Computed values

Q: What does DFT-PBEsol give for a neutral B antisite on the Rh site (14-fold site) in Mg$_2$Rh$_5$CoB$_2$ in P4/mbm, no. 127 (40-atom supercell)?
A: The density of states within about 0.4 eV of the Fermi level is 0.541 states/eV per atom, the spin polarisation near the Fermi level is -27.34 %, the net spin moment of the cell is 8.612 μB and the largest spin moment on one atom is 1.997 μB.

Q: What does DFT-PBEsol give for a neutral Zr antisite on the Ti site in Zr$_2$TiAu in P4/mmm, no. 123 (32-atom supercell)?
A: The density of states within about 0.4 eV of the Fermi level is 0.862 states/eV per atom.

Task: estimate the DFT (LDA) result for NaLiBe2P2 in P-3m1.
Answer: mean electronic relative permittivity 8.842 and long-wavelength refractive index (mean over directions) 2.974

Q: What does DFT-r2SCAN give for ZrVGe in I4/mmm, no. 139?
A: The density of states within about 0.4 eV of the Fermi level is 0.561 states/eV per atom.

Q: What does DFT-HSE06 give for a neutral Ru vacancy (5-fold site) in LaRu2Sb2 in P4/nmm (30-atom cell)?
A: The density of states within about 0.4 eV of the Fermi level is 0.436 states/eV per atom.

Q: What does HISS+SOC give for the (110) RuNi$_2$Ga$_3$ surface in P4/mmm, no. 123 (8.5 Å thick film)?
A: The calculated band gap is 0.0 eV.

Task: estimate the DFT-r2SCAN result for the (100) CdSnZn$_2$Te$_4$ surface in C2/m, no. 12 (20.5 Å thick film).
Answer: work function 4.5 eV

Task: estimate the DFT-r2SCAN result for Cr$_2$CoGaO$_6$ in R3, no. 146 (remark: doubtful: the cells may be in different spin or electronic states, so their differences needn't come from the stated change).
Answer: lattice constant a 5.001 Å and lattice constant c 13.47 Å

Q: What does HISS give for the (10$\bar{1}$1) SrRu$_2$O$_6$ surface in P6$_3$/mcm, no. 193 (4.1 Å thick film)?
A: The calculated smallest direct gap is 0.750 eV.
In experiments on bulk SrRu2O6 (P-31m), the band gap is 0.4 eV (single crystal, 10 K, Ru L3 RIXS).

Q: What does AM05 give for the (11$\bar{2}$0) Sc$_4$InSnC$_2$ surface in P$\bar{6}$m2, no. 187 (5.0 Å thick film)?
A: The work function is 2.9 eV.

Q: What does DFT-HSE06 give for Y$_5$Bi$_4$S in I4/m, no. 87?
A: The density of states within about 0.4 eV of the Fermi level is 0.221 states/eV per atom.

Q: What does optB88-vdW give for W substituting for Bi in Sc2BiS in R-3m (1 in 7)?
A: The density of states within about 0.4 eV of the Fermi level is 0.648 states/eV per atom.